Computed values

Al2HfO5 (P2/m, No. 10) by r2SCAN (remark: without LO-TO splitting) → highest zone-center phonon 1114 cm⁻¹
SnO (Pca21) by r²SCAN+rVV10 (remark: without LO-TO splitting) → highest zone-center phonon 534 cm⁻¹
Ba2LaAsO6 (Fm-3m, No. 225) by r2SCAN (remark: without LO-TO splitting) → highest zone-center phonon 737 cm⁻¹
CaMgSi (F-43m) by r²SCAN+rVV10 (remark: without LO-TO splitting) → highest zone-center phonon 280 cm⁻¹
cubic perovskite caesium magnesium chloride by r2SCAN (remark: without LO-TO splitting) → highest zone-center phonon 231 cm⁻¹
PtSnSe (R3, No. 146) by r2SCAN (remark: without LO-TO splitting) → highest zone-center phonon 216 cm⁻¹
Cs2PtTe2 (Immm) by r²SCAN+rVV10 (remark: without LO-TO splitting) → highest zone-center phonon 180 cm⁻¹
WMoAs2Se2 (Amm2, No. 38) by r2SCAN (remark: without LO-TO splitting) → highest zone-center phonon 326 cm⁻¹
RbScTe4 (P4/nbm, No. 125) by r²SCAN+rVV10 (remark: without LO-TO splitting) → highest zone-center phonon 216 cm⁻¹
Na3SeF (Pm-3m, No. 221) by r2SCAN (remark: without LO-TO splitting) → highest zone-center phonon 331 cm⁻¹
PbSnCl4 (P2_1/m, No. 11) by r²SCAN+rVV10 (remark: without LO-TO splitting) → highest zone-center phonon 240 cm⁻¹
Th(CN2)2 (P4/mmm, No. 123) by r2SCAN (remark: without LO-TO splitting) → highest zone-center phonon 2088 cm⁻¹
CaSO4 (Cmcm) by r2SCAN (remark: without LO-TO splitting) → highest zone-center phonon 1244 cm⁻¹; vs observed: highest zone-centre phonon 1160 cm⁻¹ (Raman)
ThBe2C2 (P-3m1, No. 164) by HSE06+D3 (remark: without LO-TO splitting) → highest zone-center phonon 771 cm⁻¹
CsLi4Cl5 (Amm2) by r2SCAN (remark: without LO-TO splitting) → highest zone-center phonon 414 cm⁻¹
Ba2ZrSe4 (P4_2/ncm, No. 138) by r²SCAN+rVV10 (remark: without LO-TO splitting) → highest zone-center phonon 270 cm⁻¹
Ba2PbI6 (Immm, No. 71) by r²SCAN+rVV10 (remark: without LO-TO splitting) → highest zone-center phonon 100 cm⁻¹
K5NaO2Cl2 (Amm2) by r²SCAN+rVV10 (remark: without LO-TO splitting) → highest zone-center phonon 389 cm⁻¹
Na6H(CN2)2F (P-3m1, No. 164) by HSE06 (remark: without LO-TO splitting) → highest zone-center phonon 2099 cm⁻¹
CsRb2LuF6 (Pc, No. 7) by r2SCAN (remark: without LO-TO splitting) → highest zone-center phonon 477 cm⁻¹
Ca4Ga3Al3O13 (P-43n) by r2SCAN (remark: without LO-TO splitting) → highest zone-center phonon 852 cm⁻¹
potassium strontium fluorocarbonate (KSr(CO3)F) (P-6m2, No. 187) by r2SCAN (remark: without LO-TO splitting) → highest zone-center phonon 1441 cm⁻¹
CaV2O6 (C2/m) by r²SCAN+rVV10 (remark: without LO-TO splitting) → highest zone-center phonon 993 cm⁻¹; vs observed: highest zone-centre phonon 958 cm⁻¹ (powder, Raman spectroscopy)
PbLa2S4 (Pnma, No. 62) by r²SCAN+rVV10 (remark: without LO-TO splitting) → highest zone-center phonon 313 cm⁻¹
potassium hafnium fluoride (K2HfF6) (P-3m1, No. 164) by r2SCAN (remark: without LO-TO splitting) → highest zone-center phonon 597 cm⁻¹
barium squarate (BaC4O4) (I4/mcm, No. 140) by r²SCAN+rVV10 (remark: without LO-TO splitting) → highest zone-center phonon 1823 cm⁻¹
KTl2InF6 (Fm-3m, No. 225) by HSE06 (remark: without LO-TO splitting) → highest zone-center phonon 513 cm⁻¹
Rb2NaAu3Sb2 (R-3m, No. 166) by r²SCAN+rVV10 (remark: without LO-TO splitting) → highest zone-center phonon 186 cm⁻¹
KTiIO6 (P312, No. 149) by r²SCAN+rVV10 (remark: without LO-TO splitting) → highest zone-center phonon 702 cm⁻¹
ZrNb2O6F2 (Cm) by r²SCAN+rVV10 (remark: without LO-TO splitting) → highest zone-center phonon 869 cm⁻¹
PbZrS3 (Pnma) by PBEsol (remark: without LO-TO splitting) → highest zone-center phonon 334 cm⁻¹
antimony selenide iodide (SbSeI) (P3m1, No. 156) by r2SCAN (remark: without LO-TO splitting) → highest zone-center phonon 196 cm⁻¹; vs observed: SbSeI (Pnma): highest zone-centre phonon 206 cm⁻¹ (film, Raman scattering)